With PBE+D3(BJ), we obtain for PtSTe in P3m1 a calculated density of 9.765 g/cm^3, an average distance from each atom to its closest neighbor of 2.543 Å, a lattice parameter along the a axis of 3.838 Å, a c-axis lattice parameter of 4.730 Å and an average bond length from S to its 3 closest atoms of 2.498 Å.

Calculations on CrNiAs in Pmm2 with PBEsol yield a calculated density of 7.942 g/cm^3, an average distance from each atom to its closest neighbor of 2.355 Å, a lattice parameter along the a axis of 3.568 Å, a unit-cell parameter b of 3.598 Å, a c-axis lattice parameter of 6.046 Å and an average bond length from Cr to its 9 closest atoms of 2.569 Å.

Calculations on ZrTiN₂ in P6̄m2 (1/1 SL) with PBE yield a calculated density of 6.369 g/cm^3, an average distance from each atom to its closest neighbor of 2.199 Å, a lattice parameter along the a axis of 3.077 Å, a c-axis lattice parameter of 5.313 Å, an average bond length from Zr to its 6 closest atoms of 2.258 Å and an average bond length from Ti to its 6 closest atoms of 2.179 Å.

Calculations on LaGdGe₂Sn₂ in I4̄m2 (1/1 SL) with PBE yield a calculated density of 6.981 g/cm^3, an average distance from each atom to its closest neighbor of 2.872 Å, a lattice parameter along the a axis of 4.241 Å, a c-axis lattice parameter of 17.96 Å, an average bond length from La to its 12 closest atoms of 3.403 Å and an average bond length from Gd to its 12 closest atoms of 3.510 Å.

With r²SCAN, we obtain for Au2CuIn in Pmmm a calculated density of 13.95 g/cm^3, an average distance from each atom to its closest neighbor of 2.849 Å, a lattice parameter along the a axis of 3.860 Å, a unit-cell parameter b of 4.191 Å, a c-axis lattice parameter of 4.211 Å and an average bond length from Au to its 12 closest atoms of 2.892 Å.

With PBE, we obtain for alpha-Ti in P63/mmc a calculated density of 4.570 g/cm^3, an average distance from each atom to its closest neighbor of 2.878 Å, a lattice parameter along the a axis of 2.939 Å, a c-axis lattice parameter of 4.650 Å and an average bond length from Ti to its 12 closest atoms of 2.909 Å. In the lab, it shows a density of 4.5 g/cm³ (wire) and a = 2.95, c = 4.7 Å (hcp (A3)).

With PBE+D3(BJ), we obtain for Sb₄S₂TeSeI₄ in Pm (2/2 SL) a calculated density of 5.691 g/cm^3, an average distance from each atom to its closest neighbor of 2.792 Å, a lattice parameter along the a axis of 8.649 Å, a unit-cell parameter b of 4.110 Å, a c-axis lattice parameter of 20.77 Å and an interaxial angle β in the conventional cell of 90.04 °.

With PBE, we obtain for wurtzite GaP in P6₃mc a calculated density of 4.012 g/cm^3, an average distance from each atom to its closest neighbor of 2.381 Å, a lattice parameter along the a axis of 3.880 Å, a c-axis lattice parameter of 6.393 Å and an average bond length from Ga to its 4 closest atoms of 2.383 Å. As measured, GaP (F-43m) has a density of 4.1297 g/cm³ (single crystal, 300 K). As measured, GaP (P63mc) has a = 3.842, c = 6.335 Å (nanostructure, synchrotron X-ray diffraction).

With r²SCAN, we obtain for SnSi in R-3m a calculated density of 4.500 g/cm^3, an average distance from each atom to its closest neighbor of 2.554 Å, a lattice parameter along the a axis of 4.208 Å, a c-axis lattice parameter of 21.19 Å and an average bond length from Si to its 4 closest atoms of 2.535 Å.

With PBE, we obtain for TaNb3C4 in Pmm2 a calculated density of 9.382 g/cm^3, an average distance from each atom to its closest neighbor of 2.239 Å, a lattice parameter along the a axis of 3.112 Å, a unit-cell parameter b of 5.355 Å, a c-axis lattice parameter of 5.392 Å and an average bond length from C to its 6 closest atoms of 2.241 Å.

Calculations on Ga₃AlSb₂As₂ in Amm2 (1/1 SL) with r²SCAN yield a calculated density of 5.059 g/cm^3, an average distance from each atom to its closest neighbor of 2.528 Å, a lattice parameter along the a axis of 4.183 Å, a unit-cell parameter b of 8.358 Å, a c-axis lattice parameter of 11.82 Å and an average bond length from Sb to its 4 closest atoms of 2.622 Å.

Calculations on Li₂BiSbS₄ in Pmma (2/2 SL) with r²SCAN yield a calculated density of 4.736 g/cm^3, an average distance from each atom to its closest neighbor of 2.674 Å, a lattice parameter along the a axis of 5.556 Å, a unit-cell parameter b of 5.352 Å, a c-axis lattice parameter of 11.15 Å and an average bond length from Bi to its 6 closest atoms of 2.766 Å.

With LDA, we obtain for Ta₆SnSb in F4₁32 (2/2 SL) a calculated density of 15.47 g/cm^3, an average distance from each atom to its closest neighbor of 2.688 Å, a lattice parameter along the a axis of 10.44 Å, an average bond length from Sn to its 12 closest atoms of 2.920 Å and an average bond length from Sb to its 12 closest atoms of 2.917 Å.

With PBE, we obtain for As2FeGaO6 in R3m (remark: not the ground state) a calculated density of 4.603 g/cm^3, an average distance from each atom to its closest neighbor of 1.851 Å, a lattice parameter along the a axis of 5.559 Å, a c-axis lattice parameter of 15.02 Å and an average bond length from As to its 3 closest atoms of 1.835 Å.

Calculations on Mg₂TlInH₆ in P4/mmm (1/1 SL) with PBE yield a calculated density of 4.786 g/cm^3, an average distance from each atom to its closest neighbor of 2.169 Å, a lattice parameter along the a axis of 4.017 Å, a c-axis lattice parameter of 8.040 Å, an average bond length from Tl to its 12 closest atoms of 2.855 Å and an average bond length from In to its 12 closest atoms of 2.827 Å.

With PBEsol, we obtain for AgCuNiSn in Pm (4 + 4 superlattice) a calculated density of 9.769 g/cm^3, an average distance from each atom to its closest neighbor of 2.661 Å, a lattice parameter along the a axis of 4.902 Å, a unit-cell parameter b of 4.390 Å, a c-axis lattice parameter of 11.02 Å and an interaxial angle β in the conventional cell of 90.74 °.